Computed values

When FrRbK2Cl4 in P2/m (using the CsRbK2Cl4 cell parameters) is calculated with DD-RSH-CAM, the calculated lowest direct bandgap is 8.297 eV and the median optical transition energy is 14.34 eV.
When CdS (sphalerite, F-43m) is measured, the band gap is 2.42 eV (298 K). We ran vdW-DF-C09 on cadmium sulfide in P6_3mc and found that its calculated lowest direct bandgap is 1.190 eV.
We ran HSE06 on K2InAsI6 in R3 and found that its calculated lowest direct bandgap is 0.993 eV and its hole effective mass (harmonic mean over directions) is 0.115 m_0.
In experiments on Sb2O3 (orthorhombic, Pccn) at ambient pressure, the optical gap is 3.3 eV. We ran vdW-DF on antimony trioxide in P6_3mc (external pressure of 8 GPa) and found that its calculated lowest direct bandgap is 0.942 eV.
When Mg3HgS2Se2 in R3m (using the Cd3HgS2Se2 cell parameters) is calculated with PBEsol, the calculated lowest direct bandgap is 0.975 eV.
In experiments on unstrained MgSiP2 (chalcopyrite, I-42d), the band gap is 2.34 eV (UV-vis-NIR transmittance). We ran PBEsol+D3 on chalcopyrite magnesium silicon phosphide ([100] axis strained uniaxially by +1%) and found that its calculated lowest direct bandgap is 1.174 eV.
When LiSeAsS in Cm (biaxially strained by -0.5% in the (100) plane) is calculated with MN12-SX, the calculated lowest direct bandgap is 1.006 eV and the median optical transition energy is 1.651 eV.
When SrLiP in P6_3/mmc is calculated with HSE06, the calculated lowest direct bandgap is 2.160 eV.
When SiH2ClI in Pna2_1 is calculated with HSE06+D3, the calculated lowest direct bandgap is 5.350 eV.
We ran HISS on C4H6N6O3 in C2/c and found that its calculated lowest direct bandgap is 3.947 eV.
We ran rev-vdW-DF2 on H3CdSCl3 in Pm and found that its calculated lowest direct bandgap is 2.158 eV.
We ran r2SCAN on AuVF6 in R-3 (+2% uniaxial strain along [0001]) and found that its calculated lowest direct bandgap is 0.814 eV.